Computed values

We ran optB86b-vdW on WCoCuAl (Pmm2) and found that its density of states within about 0.2 eV of the Fermi level is 0.591 states/eV per atom and its mean Fermi velocity is 3.528 10⁵ m/s.

We ran r²SCAN on ordered Ge₀.₂Si₀.₈C (P3m1) and found that its volume is 10.6 Å³ per atom.

When RbYAg₈ (C2/m) is calculated with PBEsol, the density of states within about 0.2 eV of the Fermi level is 0.329 states/eV per atom.

We ran r²SCAN on spinel CoNi₂S₄ ((001) plane strained biaxially by +1.2%) and found that its computed band gap is 0.00 eV. In the lab, unstrained CoNi2S4 (spinel, Fd-3m) shows a band gap of 0 eV (metallic, no gap).

We ran EAM (force field) on TaW (Cmmm) (-3% [010] uniaxial strain) (remark: without LO-TO splitting) and found that its highest zone-center phonon frequency is 194 cm⁻¹.

We ran PBEsol on SiSb (P6̄m2) and found that its volume is 21.3 Å³ per atom.

When Sr3AsSb (Pm-3m) (at 2 GPa) is calculated with BLYP, the volume is 38.9 Å³ per atom.

We ran r²SCAN on Au4InBi (R3) and found that its volume is 20.8 Å³ per atom.

When MgAl₂ZrO₆ (P4/mmm) is calculated with SCAN, the shear modulus (Hill average) is 123.9 GPa, the Young's modulus (Hill average) is 313.2 GPa, the elastic constant C11 is 440.8 GPa, the elastic constant C12 is 112.7 GPa and the elastic constant C13 is 122.3 GPa.

When BiGaS₃ (P2₁/m) is calculated with PBE0@PBE, the computed smallest direct gap is 3.063 eV.

We ran SevenNet-0 (machine-learned potential) on K₂PbO₃ (Cmc2₁) and found that its volume is 19.5 Å³ per atom. Experimentally, K2PbO3 (P63/mcm) has a volume of 15.87 Å³/atom (diffraction).

When HfZrTiN3 (P3m1) (-3% biaxial strain in the (0001) plane) is calculated with PET-MAD-S 1.6 (machine-learned potential), the volume is 10.8 Å³ per atom.

When TiMoRu₂ (P4/mmm) (same cell size and shape as TiTaRu₂) is calculated with LDA, the computed band gap is 0.00 eV.

We ran PBE on TaNbMo3 (R3m) (+3.6% uniaxial strain along [1-100]) and found that its volume is 16.8 Å³ per atom.

We ran vdW-DF-cx on CuGeO2 (P4/nmm) and found that its density of states within about 0.2 eV of the Fermi level is 0.302 states/eV per atom.

When ordered GaP₀.₈As₀.₂ (R3m) is calculated with PET-OMat-S (machine-learned potential), the formation energy is -0.40 eV per atom.

We ran mBJ on YSi₂TaO₈ (I4̄m2) (under +3% shear between [001] and [110]) and found that its computed band gap is 4.82 eV.

When BaAu2 (P6/mmm) is calculated with PBE+D3, the formation energy is -0.64 eV per atom.

When FeB-type TiSi (Pnma) is calculated with PBEsol, the lattice constant a is 6.452 Å, the lattice constant b is 3.623 Å, the lattice constant c is 4.964 Å, the density is 4.348 g/cm³, the mean distance to the nearest neighbour is 2.468 Å and the shortest distance from Ti to its first shell of neighbours is 2.545 Å. As measured, TiSi (Pnma) has a = 6.55, b = 3.64, c = 4.99 Å (published cell of synthetic TiSi, on the paper's own axes) and a density of 4.34 g/cm³ (FeB type).

We ran PBE on WZrSTe3 (P3m1) and found that its density of states within about 0.2 eV of the Fermi level is 0.434 states/eV per atom.

We ran SevenNet-0 (machine-learned potential) on Al₄NbC₄ (P3̄m1) and found that its shear modulus (Hill average) is 86.89 GPa, its Young's modulus (Hill average) is 224.1 GPa, its elastic constant C11 is 309.5 GPa, its elastic constant C12 is 156.2 GPa, its elastic constant C13 is 89.78 GPa and its elastic constant C33 is 310.5 GPa.

We ran LDA on ordered Ga₀.₂Al₀.₈As (Imm2) and found that its lowest optical phonon at the zone centre (negative if imaginary) is 67.66 cm⁻¹, its mean electronic relative permittivity is 10.18 and its long-wavelength refractive index (mean over directions) is 3.191.

When ordered Ga₀.₇₅Al₀.₂₅As (Amm2) is calculated with PBE, the mean electron effective mass is 0.03 electron masses.

When GeScSbTe₄ (R3m) (+1.6% biaxial (0001) strain at constant perpendicular cell length) is calculated with LDA, the computed band gap is 0.00 eV.